Au₃Fe (#139) by OFR2 => net spin moment 0.81 μ_B/atom; vs observed: Au3Fe (alloy, Fm-3m): saturation moment per atom = 0.725 μB